Simulation summary

Formula & Space group & Case & experiment & Theory & Remark & Result \\
\hline
ScInAlN₃ & No. 156 & - & - & optB88-vdW & - & bulk modulus 194 GPa \\
Sr₂RhO₂S₂ & No. 44 & uniaxial strain ∥ [001]: +0.75% & - & GGA-PBE & - & lattice constant a 4.013 Å; lattice constant b 4.536 Å; lattice constant c 14.43 Å; density 4.732 g/cm³; mean distance to the nearest neighbour 2.297 Å; shortest distance from S to its first shell of neighbours 2.348 Å \\
fluorite HfO₂ & - & under 16 GPa & HfO2 (CaF2 type (C1), Fm-3m) at ambient pressure: a = 5.1 Å & GGA-PBEsol & doubtful & lattice constant a 4.959 Å; mean distance to the nearest neighbour 2.147 Å; mean distance from the Hf site to its 8 nearest neighbours 2.147 Å \\
ZrMoN₂ & No. 164 & - & - & GGA-PBEsol & - & density of states within about 0.2 eV of the Fermi level 0.308 states/eV per atom \\
Zr₄Al₂CN & No. 149 & - & - & GGA-PBEsol & - & volume 17 Å³ per atom \\
Li₂FeO₃ & No. 12 & biaxially strained by +1% in the (001) plane & - & GGA-PBEsol & - & longest distance from Li to its first shell of neighbours 2.159 Å; strain normal to the (001) plane -0.486 % \\
PbCl2 & - & sheet, on the lattice of PbBr2 & - & GGA-PBEsol & - & ionization energy 7.2 eV \\
β-Ga₂O₃ & No. 12 & - & a = 12.214, b = 3.037, c = 5.798 Å (beta (monoclinic), on the paper's own axes), density = 5.88 g/cm³ (β, X-ray density) & GGA-PBEsol & - & lattice constant a 12.28 Å; lattice constant b 3.050 Å; lattice constant c 5.813 Å; density 5.889 g/cm³; mean distance to the nearest neighbour 1.868 Å; β of the conventional cell 103.7 ° \\
WSiC₂ & No. 156 & biaxially strained by +1.2% in the (101̄0) plane & - & GGA-PBE & - & density of states within about 0.2 eV of the Fermi level 0.351 states/eV per atom; energy relative to the unstrained cell 4.922 meV/atom; mean in-plane stress, positive in tension 5.696 GPa \\
TiW & Pm-3m & +1.2% uniaxial strain along [111] & - & PW91 & - & computed band gap 0.0 eV \\
TiWAl2 & Pmmm & - & - & rev-vdW-DF2 & - & density of states within about 0.2 eV of the Fermi level 0.525 states/eV per atom; mean Fermi velocity 4.162 10⁵ m/s \\
K₂TaNbO₆ & No. 225 & - & - & DFT-LDA & doubtful: it includes the strain energy of another functional's geometry & formation energy -3.0 eV per atom \\
In3GaP3Sb & Pmm2 & - & - & PET-OMat-S (machine-learned potential) & - & elastic Debye temperature 264.6 K \\
NaBiTi2O6 & P4mm & at 2 GPa & - & DFT-LDA & - & volume 11 Å³ per atom \\
AsSbSTe₂ & No. 160 & under 3 GPa & - & GW (G0W0 from PBE) & doubtful: the step to a band edge, which was taken from another method's bands, may not hold here & computed band gap 0.2 eV \\
Sc₅N₃P₂ & No. 166 & - & - & PET-OMat-S (machine-learned potential) & - & elastic constant C44 112.8 GPa \\
B₃Al₂Sb₅ & No. 119 & biaxially strained by -0.5% in the (001) plane & - & CHGNet 0.3.0 (machine-learned potential) & doubtful: it relaxed to a cell whose proportions differ from the given one's by over 8% & volume 22 Å³ per atom \\
Na₃HI₂ & No. 123 & - & - & DFT-LDA & - & volume 30 Å³ per atom \\
WMoTe₄ & - & 2D sheet, biaxially strained in plane by +1% & - & GGA-PBEsol & - & electron effective mass 0.40 electron masses \\
MoSTe & No. 160 & biaxially strained by +2.4% in the (0001) plane & - & PBE+D3(BJ) & without LO-TO splitting & highest zone-center phonon 399 cm⁻¹ \\
cubic perovskite KTaO₃ & - & biaxially strained by -1% in the (001) plane & unstrained KTaO3 (perovskite, Pm-3m): density = 6.97 g/cm³ & GGA-PBE & - & density 6.920 g/cm³; mean distance to the nearest neighbour 2.165 Å; shortest distance from Ta to its first shell of neighbours 1.994 Å; longest distance from Ta to its first shell of neighbours 2.022 Å; strain normal to the (001) plane 0.372 % \\
TiSiO₄ & No. 65 & - & - & PET-MAD-S 1.6 (machine-learned potential) & - & shear modulus (Hill average) 149.9 GPa; Young's modulus (Hill average) 375.9 GPa \\
Al₅P₃As₂ & No. 160 & uniaxial [0001] strain of +2%, laterally clamped & - & HSEsol & - & computed band gap 1.8 eV \\
InI & - & 2D sheet, biaxially strained in plane by +1.6% & - & PET-OMAD-S (machine-learned potential) & - & energy relative to the unstrained cell 2.649 meV/atom; mean in-plane stress, positive in tension 0.449 N/m \\